DFT-r2SCAN gives Cu₅FBr₄ (space group #139) (at 9 GPa) (remark: doubtful: the gap is so narrow that the bands may be crossed or inverted) a calculated energy gap of 0.05 eV. PBEsol+D3(BJ) gives ordered In₀.₅Ga₀.₂₅Al₀.₂₅N (space group #1) (P1 ordered phase, 56% dissimilar pairs) (remark: doubtful: it includes the strain energy of another functional's geometry) an E_form of -0.62 eV/atom. PET-OMat-S (machine-learned potential) gives In₂Sc₅N₇ (space group #12) (C2/m ordered phase, 38% dissimilar pairs) a modulus of rigidity (Hill average) of 117.0 GPa and a modulus of elasticity (Hill average) of 288.7 GPa. DFT-PBEsol predicts that Zn₃S₂Se (space group #156) (+3.6% biaxial strain in (0001), no Poisson relaxation) (remark: without LO-TO splitting) has a highest Γ-point phonon frequency of 313 1/cm. DFT-PBE gives SrCaF4 (space group R-3m) (+3% biaxial strain in the (0001) plane) a volume per atom of 15.9 Å^3/atom. DFT-PBE gives NbSi₃C₄ (space group #156) a calculated energy gap of 0.00 eV. DFT-PBEsol gives L10 FeNi (space group #123) (biaxial ε∥ = -1.5%, (001) plane) a strain along the (001) plane normal of 1.507 %. PW91 gives rock-salt AgBr (space group Fm-3m) (+0.5% biaxial strain in the (111) plane) a volume per atom of 24.8 Å^3/atom. Experiment gives unstrained AgBr (Fm-3m) a volume of 24.04 Å³/atom (diffraction). DFT (LDA) predicts that HfSi₂N₄ (space group #6) (remark: doubtful: it includes the strain energy of another functional's geometry) has an E_form of -1.58 eV/atom. DFT-PBE predicts that ordered Sc₀.₅In₀.₅N (space group #12) has a volume per atom of 12.3 Å^3/atom. DFT-PBE predicts that Pt3NiAl4 (space group R3) (+3% uniaxial strain along [11-20]) has a lattice constant c of 8.330 Å, a density of 10.79 g cm⁻³, an average nearest-neighbor distance of 2.538 Å, a shortest center-to-vertex distance in the Pt coordination polyhedron of 2.517 Å, a d_max from Pt to its first coordination shell of 3.140 Å and an average transverse strain of -0.925 %. RPBE gives SnTiPbBaO₆ (space group #131) (uniaxially strained by -0.8% along [001]) (remark: doubtful) a directional harmonic mean hole mass ⟨1/mh*⟩⁻¹ of 1.706 mₑ. r²SCANh predicts that ordered AlAs₀.₇₅Sb₀.₂₅ (space group #160) has a calculated direct band gap of 1.546 eV. DFT-PBE predicts that LuInGa2O6 (space group R3) has a conduction-band effective mass of 0.25 mₑ. PBE+D3(BJ) gives a two-dimensional crystal of BeSiCSe a calculated energy gap of 0.78 eV. HSE06@PBE gives SnBaK₂O₄ (space group #12) (biaxial ε∥ = +2.4%, (100) plane) a calculated direct band gap of 3.246 eV. CHGNet 0.3.0 (machine-learned potential) gives zinc-blende InAs (space group F-43m) a volume per atom of 29.6 Å^3/atom. When it is measured, the volume is 27.79 Å³/atom (diffraction). DFT-PBEsol predicts that Ge₃Hf₃N₈ (space group #6) has a volume per atom of 14.5 Å^3/atom. DFT-PBE gives L12 FePd₃ (space group #221) (biaxial ε∥ = +1.2%, (001) plane) a magnetic moment per atom of 1.07 Bohr magnetons per atom. Experiment gives unstrained FePd3 (Cu3Au type, Pm-3m) a saturation moment per atom of 1.09 μB (0 K, ordered state). rigid-ion Morse (force field) gives MgZn2O3 (space group P3m1) (-1% uniaxial strain along [1-100]) a volume per atom of 11.7 Å^3/atom. DFT-r2SCAN predicts that AgScSe₂ (space group #19) (in the LuAgSe₂ lattice) has a directional harmonic mean hole mass ⟨1/mh*⟩⁻¹ of 0.591 mₑ. DFT-PBE predicts that ScSi2TaO8 (space group I-4m2) (+2% uniaxial strain along [001], other dimensions held) has an average nearest-neighbor distance of 1.731 Å, a shortest center-to-vertex distance in the Si coordination polyhedron of 1.658 Å and a d_max from Si to its first coordination shell of 1.658 Å. DFT-PBE gives Al₅CuNiPt₂ (space group #156) (at 3 GPa) a volume per atom of 16.3 Å^3/atom. DFT-PBEsol gives ordered Sn₀.₂₅Si₀.₇₅C (space group #215) (uniaxially strained by -1.6% along [111]) a conduction-band effective mass of 0.51 mₑ.